DFT results

Calculations on hexagonal VNbC2 [P-6] with PBE yield a formation energy of 0.0 eV per atom.

In the lab, unstrained CaCu3Ti4O12 (Im-3) shows a volume of 10.01 Å³/atom (diffraction). Calculations on cubic CaCu3Ti4O12 [Im-3] (+0.75% (111) biaxial strain) with PBEsol yield a volume of 10 Å³ per atom.

With LDA (VWN), we obtain for tetragonal NbNiCo2 [P4/mmm] (with the lattice vectors of NbRhCo2) a density of states within about 0.2 eV of the Fermi level of 0.803 states/eV per atom, a mean Fermi velocity of 2.139 10⁵ m/s, a spin polarisation near the Fermi level of -52.49 % and a largest spin moment on one atom of 0.391 μB.

Calculations on tetragonal Nb4IrCu3 [P4/mmm] with PBEsol yield a density of 10.60 g/cm³, a mean distance to the nearest neighbour of 2.731 Å, a lattice constant a of 5.476 Å, a lattice constant c of 3.941 Å and a mean distance from the Nb site to its 8 nearest neighbours of 2.748 Å.

Calculations on monoclinic InAl3O6 [Cm] (+1.6% (001) biaxial strain) with SevenNet-l3i5 (machine-learned potential) yield an energy relative to the unstrained cell of 2.406 meV/atom and a mean in-plane stress, positive in tension of 2.320 GPa.

With PBEsol, we obtain for monoclinic PbSrZr2O6 [Cm] (remark: doubtful: it includes the strain energy of another functional's geometry) a formation energy of -3.0 eV per atom.

With r²SCAN, we obtain for TaAl [P4/mmm] (remark: doubtful) a density of states within about 0.2 eV of the Fermi level of 0.345 states/eV per atom.

Calculations on t-LaVO4 (+1% (100) biaxial strain) with LDA yield a mean electron effective mass of 1.06 electron masses.

Experimentally, PbTe (Fm-3m) has an electron mass of 0.21 m_e (halite, density-of-states). With PBEsol, we obtain for altaite (PbTe) a mean electron effective mass of 0.13 electron masses.

In the lab, unstrained SiC (4H, P63mc) shows a = 3.073, c = 10.053 Å (300 K, X-ray diffraction) and a density of 3.16 g/cm³. With PBEsol, we obtain for 4H-SiC (+1% (11-20) biaxial strain) a lattice constant a of 3.100 Å, a lattice constant c of 10.18 Å, a density of 3.163 g/cm³, a mean distance to the nearest neighbour of 1.892 Å, a shortest distance from Si to its first shell of neighbours of 1.891 Å and a longest distance from Si to its first shell of neighbours of 1.912 Å.

Calculations on trigonal Al3Ga3N4As2 [P3m1] (+0.8% (0001) biaxial strain) with PBEsol yield a volume of 14 Å³ per atom.

In the lab, KTaO3 (Pm-3m) shows a density of 7.013 g/cm³ (perovskite type, X-ray cell volume) and a = 3.989 Å (cubic perovskite). Calculations on cubic KTaO3 [Pm-3m] (initial structure: R3c) with r²SCAN yield a density of 6.975 g/cm³, a mean distance to the nearest neighbour of 2.164 Å, a lattice constant a of 3.996 Å and a shortest distance from Ta to another atom of 1.998 Å.

With MEAM (force field), we obtain for tetragonal Ni2Cu3 [I4/mmm] (uniaxial strain ε = +2% along [110]) a volume of 11 Å³ per atom.

With PET-OMAD-S (machine-learned potential), we obtain for trigonal Ga2ScB3As6 [P3m1] a volume of 18 Å³ per atom.

With GLLB-SC, we obtain for rhombohedral Sb2Se2Te [R-3m] (+2% (0001) biaxial strain) a theoretical smallest direct gap of 0.448 eV.

Calculations on rhombohedral MnZnO3 [R32] (-1.5% (0001) biaxial strain) with PBEsol (remark: doubtful) yield a hole mass (harmonic mean over directions) of 3.448 m_e.

With PBE, we obtain for tetragonal PbTiO2Se [P4/mmm] a density of 7.200 g/cm³, a mean distance to the nearest neighbour of 2.297 Å, a lattice constant a of 4.018 Å, a lattice constant c of 5.229 Å and a mean distance from the Se site to its 6 nearest neighbours of 2.766 Å.

With PBE, we obtain for WMoCSi [Pmm2] (+0.5% biaxial strain in the (100) plane) a volume of 13 Å³ per atom.

Calculations on rhombohedral Si7C3 [R3m] (+0.75% (0001) biaxial strain) with MEAM (force field) yield an energy relative to the unstrained cell of 1.253 meV/atom and a mean in-plane stress, positive in tension of 1.948 GPa.

With PBE+D3(BJ), we obtain for monoclinic SnSSe [P2/m] (remark: doubtful) a volume of 24 Å³ per atom.

With PBEsol, we obtain for orthorhombic Si2CGe [Pmn21] (+0.75% (001) biaxial strain) a density of states within about 0.2 eV of the Fermi level of 0.175 states/eV per atom, an energy relative to the unstrained cell of 1.387 meV/atom and a mean in-plane stress, positive in tension of 2.281 GPa.

Calculations on orthorhombic VTa2NbO8 [Cmm2] (+1% (001) biaxial strain) with LDA yield a density of states within about 0.4 eV of the Fermi level of 0.445 states/eV per atom, a spin polarisation near the Fermi level of 23.07 % and a largest spin moment on one atom of 1.919 μB.

Calculations on orthorhombic FePtB [Fmmm] with MACE-MPA-0 (machine-learned potential) yield a lowest optical phonon at the zone centre (negative if imaginary) of -55.65 cm⁻¹.

Calculations on InGaNAs [R3m] (-1% biaxial strain in the (11-20) plane) with PBEsol yield a volume of 19 Å³ per atom.

Calculations on tetragonal Pb3STe2 [I4/mmm] (-1.6% (001) biaxial strain) with r²SCAN yield a volume of 31 Å³ per atom.

With PET-OMat-S (machine-learned potential), we obtain for orthorhombic Pb2Zr2Se3Te3 [Amm2] (remark: without LO-TO splitting) a highest zone-center phonon frequency of 270 cm⁻¹.

With r²SCAN, we obtain for trigonal SnSiC2 [P3m1] a static dielectric constant of 11.

With PBEsol, we obtain for rhombohedral K4ZnP2 [R-3m] a formation energy of -0.4 eV per atom.

Calculations on rhombohedral LiAgTa2O6 [R3] (-3% (0001) biaxial strain) with PBEsol yield a theoretical smallest direct gap of 2.171 eV.

Measurements on unstrained CoAl (Pm-3m) find a = 2.86 Å. Measurements on unstrained CoAl (cubic, Pm-3m) find a density of 6.04 g/cm³ (theoretical density). With PBE, we obtain for B2 CoAl [Pm-3m] (+2% uniaxial strain along [111]) a lattice constant a of 2.863 Å, a density of 6.080 g/cm³, a mean distance to the nearest neighbour of 2.467 Å, a shortest distance from Al to its first shell of neighbours of 2.467 Å, a longest distance from Al to its first shell of neighbours of 2.519 Å and a mean transverse strain of -0.371 %.

Experimentally, unstrained SrTiO3 (perovskite, Pm-3m) has a smallest direct gap of 3.75 eV (ellipsometry). With PBEsol+U, we obtain for cubic SrTiO3 [Pm-3m] (uniaxial strain ε = +1% along [001]) a theoretical smallest direct gap of 2.453 eV.

Calculations on orthorhombic MnCo7 [Cmm2] (uniaxial strain ε = +1% along [100]) with MEAM (force field) yield an energy relative to the unstrained cell of 0.741 meV/atom and a uniaxial stress, positive in tension of 2.116 GPa.